Simulation summary

We ran DD-r2SCANH with spin-orbit coupling on MgCd2S3 in No. 36 and found that its computed band-gap energy is 3.68 eV. Experiment gives SrCu2GeS4 (trigonal) a band gap of 2.8 eV. We ran HSE06 on SrCu2GeS4 in P3121 and found that its computed band-gap energy is 2.49 eV. When BaPt in No. 225 is calculated with r2SCAN, the computed band-gap energy is 0.52 eV. We ran r2SCAN on Co2InSn in Fm-3m and found that its computed band-gap energy is 0.00 eV. We ran HSE06 on HfTi2O6 in No. 12 and found that its computed band-gap energy is 4.67 eV. When Ag8InGa7O16 in No. 1 is calculated with r2SCANh, the computed band-gap energy is 1.39 eV. When Ca3VN3 in Cmcm is calculated with HSE06, the computed band-gap energy is 1.88 eV. We ran HSE06 on Ga4SnO8 in No. 12 and found that its computed band-gap energy is 4.11 eV. We ran r2SCAN on Nb8Rh23Zn in No. 123 and found that its computed band-gap energy is 0.00 eV. When (NO2)8Au(AsF6)7F6 in No. 2 is calculated with HSE06, the computed band-gap energy is 4.72 eV. We ran HSE06 on SrAl2Te4 in No. 125 and found that its computed band-gap energy is 2.19 eV. Experiment gives MgSb2O6 (P42/mnm) a band gap of 4.05 eV (powder, UV-vis diffuse reflectance). We ran HSE06 on MgSb2O6 in No. 162 and found that its computed band-gap energy is 4.23 eV. We ran DD-r2SCANH with spin-orbit coupling on BaAlBO4 in No. 5 and found that its computed band-gap energy is 8.00 eV. When cristobalite-type BPO4 is calculated with DD-r2SCANH, the computed band-gap energy is 12.11 eV. We ran HSE06 on Al2SnS4 in No. 66 and found that its computed band-gap energy is 2.60 eV. We ran HSE06 on Ca4O(PO4)2 in P21 and found that its computed band-gap energy is 6.19 eV.